Ru$_2$Pt$_2$GeSi$_3$ (Pm), (001) in-plane biaxial strain of +3%
functional: r2SCAN
remark: doubtful
density of states within about 0.2 eV of the Fermi level: 0.129 states/eV per atom

CrMoSe$_6$ (Pm), at 1.5 GPa
functional: rVV10
remark: doubtful
density of states within about 0.2 eV of the Fermi level: 0.309 states/eV per atom

SnSSe (Cm), (001) in-plane biaxial strain of +1%
functional: r2SCAN+D3(BJ)
hole mass (harmonic mean over directions): 0.462 m_e
energy relative to the unstrained cell: 1.058 meV/atom
mean in-plane stress, positive in tension: 0.711 GPa

monoclinic tungsten trioxide (P2$_1$/c)
functional: PET-OMAD-S (machine-learned potential)
volume: 14 Å³/atom
experimental value: volume 13.24 Å³/atom (diffraction)

LaThRu6B4 (P6/mmm)
functional: LDA
density of states within about 0.4 eV of the Fermi level: 0.713 states/eV per atom

ZrTiSe4 (P2/m), +3% biaxial strain in the (100) plane, other dimensions held
functional: PBE+D3(BJ)
mean distance to the nearest neighbour: 2.609 Å
shortest distance from Zr to its first shell of neighbours: 2.688 Å
longest distance from Zr to its first shell of neighbours: 2.690 Å

RuNbSr$_2$O$_6$ (I4/m)
functional: r2SCAN
net magnetic moment: 0.1 μB/atom

B2 nickel monoaluminide, under uniaxial strain of -1% in the [111] direction
functional: PET-OMAD-S (machine-learned potential)
energy relative to the unstrained cell: 1.051 meV/atom
uniaxial stress, positive in tension: -2.896 GPa

GaScN$_2$ (R$\bar{3}$m), with the lattice vectors of ScInN$_2$
functional: HSE06
theoretical smallest direct gap: 2.647 eV

Zn$_5$MgSb$_4$ (P$\bar{4}$2m), at 4.5 GPa
functional: r2SCAN
remark: doubtful
density of states within about 0.2 eV of the Fermi level: 0.140 states/eV per atom

Nb$_3$HfO$_8$ (Immm)
functional: MACE-MPA-0 (machine-learned potential)
lowest optical phonon at the zone centre (negative if imaginary): 69.19 cm⁻¹

Al$_3$YO$_6$ (R3), under uniaxial strain of -1.2% in the [0001] direction
functional: LDA
lowest optical phonon at the zone centre (negative if imaginary): 164.1 cm⁻¹

Co (Im-3m)
functional: r2SCAN+rVV10
density of states within about 0.2 eV of the Fermi level: 0.933 states/eV per atom
mean Fermi velocity: 5.032 10⁵ m/s
spin polarisation near the Fermi level: -71.36 %
largest spin moment on one atom: 2.027 μB
experimental value: Co (Im-3m): ordered moment 1.7 μB (film, for Co)

HfTi3Si4 (Pmmm)
functional: PBEsol
remark: doubtful: the k-mesh, or the interpolation on it, may be too coarse
density of states within about 0.2 eV of the Fermi level: 0.557 states/eV per atom

W$_3$HfC$_2$ (P6$_3$/mmc), (0001) in-plane biaxial strain of -1%
functional: PET-OMAD-S (machine-learned potential)
energy relative to the unstrained cell: 2.579 meV/atom
mean in-plane stress, positive in tension: -3.132 GPa

Ni2Cu3Al2 (R3m), -3% biaxial strain in the (0001) plane
functional: PBEsol
density of states within about 0.2 eV of the Fermi level: 0.492 states/eV per atom

HfIn$_2$ZnO$_6$ (R$\bar{3}$)
functional: PBE
volume: 13 Å³/atom

ZrSi$_3$O$_8$ (P$\bar{4}$m2), (001) in-plane biaxial strain of -1.5%
functional: PBEsol
lattice constant a: 5.395 Å
lattice constant c: 8.168 Å
density: 2.120 g/cm³
mean distance to the nearest neighbour: 1.641 Å
shortest distance from O to its first shell of neighbours: 1.612 Å
longest distance from O to its first shell of neighbours: 1.622 Å

TaMoC2 (P4/mmm), +1% uniaxial strain along [110]
functional: AM05
density of states within about 0.2 eV of the Fermi level: 0.446 states/eV per atom
energy relative to the unstrained cell: 2.246 meV/atom
uniaxial stress, positive in tension: 6.957 GPa

LiBSeTe (Pmm2), with the lattice vectors of LiBSTe
functional: PBE+D4
density of states within about 0.2 eV of the Fermi level: 0.165 states/eV per atom
mean Fermi velocity: 9.766 10⁵ m/s

HgBi2TiO6 (P4mm), at 6 GPa
functional: PBE+D3(BJ)
volume: 14 Å³/atom

WTaCN (Cm)
functional: PET-MAD-S 1.6 (machine-learned potential)
lowest optical phonon at the zone centre (negative if imaginary): 167.7 cm⁻¹

NbZrSr$_2$O$_6$ (I4/m)
functional: MACE-MPA-0 (machine-learned potential)
volume: 14 Å³/atom

potassium chloride (KCl), at 8 GPa
functional: r2SCAN
theoretical smallest direct gap: 6.795 eV
experimental value: KCl (Fm-3m) at ambient pressure: band gap 8.7 eV